Benchmark for CrSi2-type WAl2

Lattice constant a. Calculations give 4.832 Å with r2SCAN. Measurements give 4.742 Å (X-ray diffraction).

Lattice constant c. Calculations give 6.753 Å with r2SCAN. Measurements give 6.606 Å (X-ray diffraction).